First-principles data

| Formula | Symmetry | Case | experiment | Method | Remark | Result |
|---|---|---|---|---|---|---|
| triclinic InGaAl2O6 | No. 1 | neutral O vacancy (next to 2 Ga and 1 In), 30-atom supercell | - | HSE06@PBE | - | theoretical widest gap near the Fermi level 3.107 eV; theoretical gap between filled and empty levels 3.107 eV |
| Mg2BeCd2Te5 | Cm | S substituting for Te (site 3 of 5), 1 in 15 | - | HSE06@PBE | - | theoretical widest gap near the Fermi level 2.076 eV; theoretical gap between filled and empty levels 2.076 eV |
| CaSeO4 | I41/a | Cd substituting for Ca, 1 in 4 | - | HSE06@PBE | - | theoretical widest gap near the Fermi level 4.624 eV; theoretical gap between filled and empty levels 4.624 eV |
| monoclinic CsBrF4 | No. 12 | Se at the Br position (site 2 of 2), site fraction 1/4 | - | LAK | doubtful | theoretical widest gap near the Fermi level 2.175 eV |
| monoclinic Sn4SSe7 | No. 6 | - | - | r2SCAN+rVV10 | - | theoretical widest gap near the Fermi level 0.968 eV; theoretical gap between filled and empty levels 0.968 eV |
| cubic Pb4SeS3 | No. 221 | - | - | HSE06@PBE | - | theoretical widest gap near the Fermi level 0.555 eV; theoretical gap between filled and empty levels 0.555 eV |
| hexagonal GaNbC2 | No. 186 | neutral Ga vacancy, 32-atom supercell | - | HSE03 | doubtful: the moment doesn't fit the electron count, so bands are partly filled on this k-mesh | theoretical widest gap near the Fermi level 0.287 eV; theoretical gap between filled and empty levels 0.000 eV; net spin moment of the cell 1.499 μB; largest spin moment on one atom 0.184 μB |
| Pb3ZrTi2O9 | Pmm2 | - | - | HSE06 hybrid DFT | - | theoretical widest gap near the Fermi level 3.404 eV; theoretical gap between filled and empty levels 3.404 eV |
| trigonal In2AlN3 | No. 156 | - | - | PBE0 | - | theoretical widest gap near the Fermi level 2.098 eV; theoretical gap between filled and empty levels 2.098 eV |
| monoclinic Ba2SnS4 | No. 14 | As at the S position (site 1 of 4), site fraction 1/16 | - | HSE06@PBE | doubtful | theoretical widest gap near the Fermi level 1.343 eV |
| cubic Al4P3N | No. 215 | - | - | GGA-PBEsol | - | theoretical widest gap near the Fermi level 0.461 eV; theoretical gap between filled and empty levels 0.461 eV |
| Mg4Ge4SN7 | P1 | close pair | - | optB86b-vdW | - | theoretical widest gap near the Fermi level 1.617 eV; theoretical gap between filled and empty levels 0.876 eV |
| hexagonal WMoSe2Te2 | No. 187 | I at the Se position, site fraction 1/8 | - | GGA-PBE | - | theoretical widest gap near the Fermi level 0.479 eV; theoretical gap between filled and empty levels 0.000 eV |
| trigonal MoSeS | No. 164 | - | MoSeS (P3m1): optical gap = 1.68 eV (film, 1 layer, photoluminescence) | PBE+D3(BJ) | - | theoretical widest gap near the Fermi level 0.681 eV; theoretical gap between filled and empty levels 0.681 eV |
| Pb2TiSnO6 | I4mm | - | - | HSE06 hybrid DFT | - | theoretical widest gap near the Fermi level 3.303 eV; theoretical gap between filled and empty levels 3.303 eV |
| rhombohedral In2GaAlO6 | No. 146 | - | - | DFT-LDA | - | theoretical widest gap near the Fermi level 1.800 eV; theoretical gap between filled and empty levels 1.800 eV |
| marcasite-type FeSe2 | - | I at the Se position, site fraction 1/16 | undoped FeSe2 (Pnnm): band gap = 0.9 eV | GGA-PBE | doubtful: the moment doesn't fit the electron count, so bands are partly filled on this k-mesh | theoretical widest gap near the Fermi level 0.270 eV; theoretical gap between filled and empty levels 0.000 eV |
| orthorhombic CuH2AsO4 | No. 33 | neutral H vacancy (site 1 of 2), 32-atom supercell | - | GGA-PBE | - | theoretical widest gap near the Fermi level 0.512 eV; theoretical gap between filled and empty levels 0.000 eV |
| 3R-AgInO2 | - | Ge at the In position, site fraction 1/7 | undoped AgInO2 (α, delafossite, R-3m): band gap = 1.9 eV | r2SCAN+rVV10 | - | theoretical widest gap near the Fermi level 0.522 eV; theoretical gap between filled and empty levels 0.000 eV |
| kyanite (Al2SiO5) | P-1 | Ga substituting for Si (site 2 of 2), 1 in 4 | undoped Al2SiO5 (kyanite, P-1): band gap = 9.4 eV (300 K, normal-incidence specular reflectance) | r2SCAN meta-GGA | - | theoretical widest gap near the Fermi level 5.708 eV; theoretical gap between filled and empty levels 0.149 eV |
| orthorhombic TiSi2O6 | No. 21 | Ta at the Ti position, site fraction 1/4 | - | PBE+U | - | theoretical widest gap near the Fermi level 3.397 eV; theoretical gap between filled and empty levels 0.958 eV |
| cubic Be4TeSe3 | No. 215 | - | - | HSE06@PBE | - | theoretical widest gap near the Fermi level 2.824 eV; theoretical gap between filled and empty levels 2.824 eV |
| Al4Sb3As | P-43m | - | - | RPBE | - | theoretical widest gap near the Fermi level 0.881 eV; theoretical gap between filled and empty levels 0.881 eV |
| tetragonal Li6O2ClBr | No. 123 | Mg at the Li position (site 2 of 3), site fraction 1/18 | - | GGA-PBEsol | - | theoretical widest gap near the Fermi level 3.404 eV; theoretical gap between filled and empty levels 0.116 eV |